Computed values

formula & symmetry & case & functional & remark & result & observed \\
\hline
MoWNbS$_6$ & Cm, monoclinic & - & rVV10 & - & cell volume per atom 18.9 A^3/atom & - \\
SrGeP$_2$ & I$\bar{4}$2d, tetragonal & - & GGA-PBEsol & doubtful & one-third of the trace of the high-frequency dielectric tensor 10.95; static refractive index n(0) averaged over directions 3.308 & - \\
SbOCl (antimony oxychloride) & P4/nmm, tetragonal & - & BLYP+D3 & - & cell volume per atom 19.4 A^3/atom & SbOCl (P21/c): volume 22.66 Å³/atom (diffraction) \\
FrBiBr6 & R-3 & +1.5% biaxial strain in the (11-20) plane & r2SCAN+rVV10 & - & calculated lowest direct bandgap 0.419 eV & - \\
Cd3MgS3Te & P3m1 & - & r²SCAN & - & cell volume per atom 27.0 A^3/atom & - \\
PbAlHf$_4$ & I422, tetragonal & - & r2SCAN+SOC & - & formation energy -0.21 eV atom⁻¹ & - \\
AsO$_2$ (arsenic dioxide) & P2$_1$, monoclinic & - & rVV10 & - & cell volume per atom 14.5 A^3/atom & AsO2 (Pnma): volume 13.63 Å³/atom (diffraction) \\
Cd$_3$S$_2$Se & P6$_3$mc, hexagonal & - & GGA-PBEsol & - & formation energy -0.61 eV atom⁻¹ & - \\